First-principles data

According to DFT (PBE), TiAu<sub>3</sub> (I4/mmm) has a ΔE<sub>f</sub> of -0.30 eV/atom. According to DFT (PBEsol), RuPtNi<sub>4</sub>Si<sub>6</sub> (I-42m) has a ΔE<sub>f</sub> of -0.35 eV/atom. According to DFT (PBE), Hg<sub>8</sub>SeS<sub>3</sub>Te<sub>4</sub> (P3m1) (remark: doubtful: it includes the strain energy of another functional's geometry) has a ΔE<sub>f</sub> of -0.14 eV/atom. According to DFT-LDA, YCu<sub>2</sub> (Imma) (remark: doubtful: it includes the strain energy of another functional's geometry) has a ΔE<sub>f</sub> of -0.27 eV/atom. At the PET-OMat-S (machine-learned potential) level, PbSiCTe (R3m) (remark: doubtful: it includes the strain energy of another functional's geometry) shows a ΔE<sub>f</sub> of 0.58 eV/atom. According to SCAN, LiInSe2 (Pna21) (remark: doubtful: it includes the strain energy of another functional's geometry) has a ΔE<sub>f</sub> of -1.01 eV/atom. At the PBE+D3(BJ) level, MgHg<sub>2</sub>Te<sub>3</sub> (I-4m2) (remark: doubtful: it includes the strain energy of another functional's geometry) shows a ΔE<sub>f</sub> of -0.30 eV/atom. At the optB86b-vdW level, ScAlO<sub>3</sub> (scandium aluminate) (Imma) (remark: doubtful: it includes the strain energy of another functional's geometry) shows a ΔE<sub>f</sub> of -3.47 eV/atom. According to rev-vdW-DF2, MgSn5O6 (Pmm2) (remark: doubtful: it includes the strain energy of another functional's geometry) has a ΔE<sub>f</sub> of -1.64 eV/atom. According to PET-OMat-S (machine-learned potential), CoCuGeSi (Pmc21) has a ΔE<sub>f</sub> of -0.12 eV/atom. At the DFT-LDA level, TaNbO5 (C2/m) shows a ΔE<sub>f</sub> of -3.21 eV/atom. According to PBE+D3(BJ), Hf<sub>3</sub>Zr<sub>4</sub>TaS<sub>16</sub> (P3m1) has a ΔE<sub>f</sub> of -1.59 eV/atom. Measurements on AuCu (P4/mmm) find a formation enthalpy of -18 kJ/mol (at 320 K, by liquid tin solution calorimetry). According to DFT (PBEsol), tetra-auricupride (AuCu) has a ΔE<sub>f</sub> of -0.07 eV/atom. At the r2SCAN meta-GGA level, ZrTi<sub>3</sub>VN<sub>5</sub> (I4mm) (remark: doubtful: it includes the strain energy of another functional's geometry) shows a ΔE<sub>f</sub> of -1.76 eV/atom. According to r2SCAN+rVV10, SbAsI<sub>6</sub> (R3) (remark: doubtful: it includes the strain energy of another functional's geometry) has a ΔE<sub>f</sub> of -0.57 eV/atom. At the DFT (PBEsol) level, TiTaCo<sub>2</sub>Si<sub>2</sub> (Pmn2<sub>1</sub>) shows a ΔE<sub>f</sub> of -0.82 eV/atom.